Measurements on unstrained SiO2 (P6222) find a volume of 13.23 Å³/atom (diffraction). With DFT (PBE), we obtain for beta-quartz silica (under uniaxial strain of -0.5% in the [0001] direction) a volume of 14 Å3/atom. Calculations on Pt3Ti3Ge2Si (I-4m2, No. 119) (biaxially strained by +1.5% in the (001) plane) with DFT (PBE) (remark: doubtful) yield an electron effective mass m* of 0.54 m₀. Calculations on a 2D sheet of SnSe (tin monoselenide) with DFT (LDA) yield a calculated lowest direct bandgap of 0.955 eV. With DFT (PBEsol), we obtain for AlGa5N6 (Cm, No. 8) a hole conductivity effective mass (directional harmonic mean) of 0.469 m₀. In experiments on Ba0.5Sr0.5TiO3 (alloy, Pm-3m), the band gap is 3.46 eV (film, optical absorption edge). Calculations on ordered Ba0.5Sr0.5TiO3 (Pmm2, No. 25) with hybrid DFT (HSE06) yield a calculated band gap of 3.4 eV. Calculations on PbSi2C3 (P3m1) with DFT (PBE) yield a volume of 13 Å3/atom. With DFT (PBE), we obtain for Cr3Zr6Hf4Ge (P63/mmc, No. 194) a magnetization M of 0.0 Bohr magnetons per atom. With PBE+D3(BJ), we obtain for ordered InTe0.25Se0.25S0.5 (P3m1, No. 156) (ordered P3m1 structure with 0% unlike-atom pairs) a volume of 29 Å3/atom. With DFT (PBEsol), we obtain for Ga7Te10 (R32, No. 155) (under uniaxial strain of +2.4% in the [1-100] direction) an E_strained − E_unstrained of 1.514 meV atom⁻¹ and a σ_uniaxial (tensile > 0) of 0.737 GPa. With PBE+D3(BJ), we obtain for SbAlSe2Te (R3m, No. 160) (same cell size and shape as SbScSe2Te) a shear modulus (VRH average) of 11.41 GPa, a Young's modulus (Voigt–Reuss–Hill average) of 30.11 GPa, an elastic stiffness coefficient c11 of 66.09 GPa, an elastic stiffness coefficient c12 of 38.28 GPa and an elastic stiffness coefficient c13 of 12.09 GPa. With DFT (LDA), we obtain for AuScTe2 (P-6m2) (at 2 GPa) a unit-cell parameter a of 4.540 angstrom, a c lattice constant of 20.04 angstrom, a ρ_calc of 6.920 g/cm^3, an average distance from each atom to its closest neighbor of 2.666 angstrom and a mean first-shell distance ⟨R⟩ for the Sc site of 2.716 angstrom. As measured, ScN (Fm-3m) has a bulk modulus of 221 GPa (powder, synchrotron XRD in a diamond anvil cell to 53.9 GPa). With DFT (PBE), we obtain for rock salt scandium nitride (Fm-3m, No. 225) a K_0 of 201 GPa. Calculations on ordered In0.75Al0.25Sb0.5As0.5 (C2, No. 5) with DFT (LDA) (remark: doubtful: the gap is so narrow that the bands may be crossed or inverted) yield a calculated band gap of 0.1 eV. Calculations on Ga6Te2Se3S (Cm) with PET-OMAD-S+D3(BJ) (machine-learned potential) yield a shear modulus (VRH average) of 20.59 GPa, a Young's modulus (Voigt–Reuss–Hill average) of 51.28 GPa, a Poisson's ratio (Hill) of 0.245, a polycrystalline longitudinal sound velocity of 3.378 km s⁻¹, an isotropic aggregate V_S of 1.962 km s⁻¹ and a Θ_D (elastic) of 223.5 K. Calculations on AlTiSc2O6 (P4/mmm, No. 123) with DFT (PBEsol) yield a DOS within ~0.2 eV of E_F of 0.406 states/eV per atom. With DFT (PBE), we obtain for TaLuCa2O6 (P4/mmm, No. 123) (remark: doubtful) a ρ_calc of 6.403 g/cm^3, an average distance from each atom to its closest neighbor of 2.144 angstrom, a unit-cell parameter a of 4.098 angstrom, a c lattice constant of 8.217 angstrom and an average of the 6 shortest interatomic distances from the Lu site of 2.089 angstrom. In the lab, AlAs (zincblende, F-43m) shows a density of 3.76 g/cm³. With DFT (PBE), we obtain for WZ aluminum arsenide a unit-cell parameter a of 4.045 angstrom, a c lattice constant of 6.647 angstrom, a ρ_calc of 3.593 g/cm^3 and an average distance from each atom to its closest neighbor of 2.480 angstrom. With vdW-DF-cx, we obtain for PdNi3SiGe3 (Pm) (remark: doubtful: it includes the strain energy of another functional's geometry) a ΔH_f of -0.3 eV/atom. Calculations on ordered Cd0.5Zn0.5S0.5Se0.5 (P3m1, No. 156) (under 4 GPa pressure) with DFT (LDA) (remark: without LO-TO splitting) yield a highest Γ-point phonon frequency of 367 1/cm. Calculations on CrSn2 (P6422) with PW91 (remark: not the ground state; doubtful: it includes the strain energy of another functional's geometry) yield a ΔH_f of 0.4 eV/atom. Experiment gives unstrained LiH (Fm-3m) a volume of 8.16 Å³/atom (diffraction). Calculations on LiH (Fm-3m) (+1.6% uniaxial strain along [111]) with PET-OMAD-S (machine-learned potential) yield a volume of 8 Å3/atom. Calculations on Mg2Sb (I4/mmm) with PET-OMAD-S (machine-learned potential) yield a lowest zone-centre optic mode frequency (negative when imaginary) of 60.85 1/cm. Calculations on a 2D sheet of ordered InSe0.5S0.5 with MS2 (remark: doubtful) yield an ionization potential of 6.5 eV. Calculations on FeNbSe4 (Cm) (-0.5% biaxial strain in the (100) plane) with DFT (r2SCAN) yield a Fermi-level density of states of 0.241 states/eV per atom. When Mg2Si (Fm-3m) is measured, the smallest direct gap is 2.1 eV (fluorite, Γ15 to Γ1 transition, from optical spectra). With hybrid DFT (HSE06), we obtain for β-magnesium silicide a calculated lowest direct bandgap of 2.476 eV. With vdW-DF-cx, we obtain for VNbC (P3m1, No. 156) a DOS within ~0.2 eV of E_F of 0.563 states/eV per atom. With MS2, we obtain for SnFe6LiGe3 (R3m, No. 160) a magnetization M of 0.8 Bohr magnetons per atom. Calculations on ordered Co2Ge0.5Si0.5 (C2/m, No. 12) (same cell size and shape as Pt4GeSi) with DFT (PBEsol) yield a DOS within ~0.2 eV of E_F of 1.813 states/eV per atom, a spin polarization ratio near the Fermi energy of -70.75 % and a maximum spin magnetic moment on a single atom of 1.016 μB. With DFT (PBEsol), we obtain for γ-lithium beryllium silicate (biaxially strained by -1% in the (001) plane) a hole conductivity effective mass (directional harmonic mean) of 2.101 m₀, an E_strained − E_unstrained of 1.109 meV atom⁻¹ and a mean in-plane stress (negative in compression) of -1.620 GPa. With DFT (PBE), we obtain for Fe2CaPAs (P3m1, No. 156) (under 4 GPa pressure) a DOS within ~0.2 eV of E_F of 0.832 states/eV per atom and a maximum spin magnetic moment on a single atom of 1.510 μB. As measured, unstrained CdTe (F-43m) has a highest zone-centre phonon of 141 cm⁻¹ (Raman scattering). Calculations on cubic cadmium telluride (under uniaxial strain of -0.5% in the [001] direction) with Stillinger-Weber (force field) (remark: without LO-TO splitting) yield a highest Γ-point phonon frequency of 170 1/cm. With PET-MAD-S 1.6 (machine-learned potential), we obtain for InPbLi2 (I4/mmm, No. 139) a shear modulus (VRH average) of 14.82 GPa, a Young's modulus (Voigt–Reuss–Hill average) of 38.96 GPa, a maximum zone-centre vibrational frequency of the computational cell of 308.4 1/cm, an energy difference ΔE with respect to the P4/mmm arrangement having 67% dissimilar-atom pairs of -1.829 meV atom⁻¹, a Poisson's ratio (Hill) of 0.315 and a polycrystalline longitudinal sound velocity of 2.857 km s⁻¹.